When MoReS2Te2 (P-6m2) is calculated with PBE+D3(BJ), the atomic volume is 20.8 Å^3/atom.
When rocksalt LiBr (Fm-3m) (shear strain of +5.4% between the [001] and [110] directions) is calculated with DFT-PBE, the mean nearest-neighbour (NN) spacing is 2.756 Å, the minimum first-shell distance around Br is 2.756 Å and the maximum first-shell Br–neighbour separation r_max is 2.756 Å.
When Y2FeCoO6 (P21/c) is calculated with PBE+U, the atomic volume is 11.0 Å^3/atom.
When Na2TaNbO6 (P4/mmm) ((001) biaxial strain, ε = -3%) is calculated with DFT-PBEsol (remark: doubtful), the hole effective mass (harmonic mean over directions) is 1.573 m_e.
We ran DFT-PBEsol on Sn3Sb (Pmmm) (remark: without LO-TO splitting) and found that its highest Γ-point phonon frequency is 133 cm^-1.
When SiSnO4 (Cmmm) is calculated with DFT-PBE, the hole effective mass (harmonic mean over directions) is 1.409 m_e.
When HfRhGe (P-62m) (-3% biaxial strain in the (0001) plane) is calculated with DFT-PBEsol, the average DOS within approximately ±0.2 eV of the Fermi level is 0.499 states/eV per atom, the E_strain is 26.19 meV/atom and the average in-plane stress (tensile positive) is -9.488 GPa.
When L11 NiCu ((0001) biaxial strain, ε = -1%) is calculated with PET-OMat-S (machine-learned potential), the atomic volume is 11.0 Å^3/atom.
We ran DFT (LDA) on Ge5SiN8 (R-3m) (uniaxial strain ε = -2.4% along [1-100]) and found that its average electron effective mass is 0.36 m_e.
We ran DFT-PBEsol on AgGaO2 (P3m1) (remark: doubtful) and found that its average DOS within approximately ±0.2 eV of the Fermi level is 0.183 states/eV per atom.
When Zn3InAlO6 (R3m) (external pressure of 3 GPa) is calculated with mBJ, the calculated band gap is 1.28 eV.
We ran DFT-PBEsol on In5BN4P2 (P3m1) (+1% biaxial strain in the (0001) plane) and found that its atomic volume is 16.6 Å^3/atom.
We ran DFT-PBE on BaSrRu2O6 (P4/mmm) ((001) biaxial strain, ε = -4.5%) (remark: doubtful) and found that its spin polarisation in the vicinity of the Fermi level is 21.89 % and its largest on-site spin moment is 0.530 μB.
When Ba2NbSnO6 (P4/mmm) is calculated with MACE-MPA-0 (machine-learned potential), the incompressibility is 108 GPa.
When CrMoO6 (P4mm) is calculated with SevenNet-0 (machine-learned potential) (remark: without LO-TO splitting), the highest Γ-point phonon frequency is 1045 cm^-1.
We ran rev-vdW-DF2 on Pb3GeSe4 (Cm) (external pressure of 3 GPa) and found that its lattice parameter a is 5.989 Å, its cell length b is 5.960 Å, its lattice constant c is 11.94 Å, its crystallographic density D_x is 7.872 g/cm3, its mean nearest-neighbour (NN) spacing is 2.836 Å and its mean first-shell distance at the Se site is 2.932 Å.
We ran revPBE on TiSiO4 (C2) (uniaxial strain ε = +3% along [001]) and found that its atomic volume is 19.0 Å^3/atom.
When CoPdSi2 (P21) (-4.5% biaxial strain in the (001) plane, other dimensions held) is calculated with revTPSS, the calculated band gap is 0.00 eV.
We ran r2SCAN+D3(BJ) on NaHHf2O5 (Cm) and found that its atomic volume is 12.5 Å^3/atom.
When HfNiSi (F-43m) is calculated with DFT-PBE (remark: without LO-TO splitting), the highest Γ-point phonon frequency is 297 cm^-1.
We ran DFT-HSE06 on ScInSi2O7 (C2/c) and found that its calculated band gap is 5.46 eV.
When Ruddlesden-Popper Sr2TiO4 (I4/mmm) (-1% biaxial strain in the (110) plane) is calculated with PW91, the atomic volume is 13.7 Å^3/atom. As measured, unstrained Sr2TiO4 (I4/mmm) has a volume of 13.58 Å³/atom (diffraction).
We ran PET-OMAD-S (machine-learned potential) on Y2GaAl2N5 (R3m) and found that its Hill-averaged shear modulus G_H is 46.06 GPa, its Hill-averaged Young's modulus is 124.7 GPa, its C11 is 227.5 GPa, its C12 is 93.59 GPa, its C13 is 82.18 GPa and its C33 is 312.3 GPa.
When FeSi (P6_3/mmc) (wurtzite starting geometry) is calculated with DFT-PBEsol, the E_form is 0.24 eV per atom. In the lab, FeSi (FeSi type, P213) shows a formation enthalpy of -19.2 kcal/mol.
When Li8PbO6 (R-3) (shear strain of +6.75% between the [1-100] and [0001] directions) is calculated with PBE+D3, the calculated band gap is 2.58 eV.
When Hf3S2Se3Te (P3m1) (+2.4% biaxial strain in the (0001) plane, other dimensions held) is calculated with r2SCAN+D3(BJ), the E_strain is 12.34 meV/atom and the average in-plane stress (tensile positive) is 3.220 GPa.
We ran DFT (LDA) on CoPtPdMn (Pmmm) (uniaxial strain ε = -1.6% along [010]) and found that its magnetic moment is 0.00 μB per atom.
When GaAlAsSb (R3m) is calculated with PET-OMat-S (machine-learned potential), the E_form is -0.24 eV per atom.
We ran DFT-HSE06 on PbZnTe2 (P3m1) (at the lattice parameters of PbCdTe2) and found that its calculated lowest direct bandgap is 1.886 eV.
When LaYO3 (P3m1) (uniaxial strain ε = +3% along [11-20]) is calculated with DFT-PBEsol, the ⟨ε_⊥⟩ is -1.136 %.
When Ca2CoOsO6 (P21/c) is calculated with PBE+U, the atomic volume is 11.8 Å^3/atom.
When NbTi3O8 (P2/m) is calculated with GFN1-xTB (tight binding), the average DOS within approximately ±0.4 eV of the Fermi level is 0.351 states/eV per atom and the relative energy E_rel (reference: C2/m structure) is -20.37 meV/atom.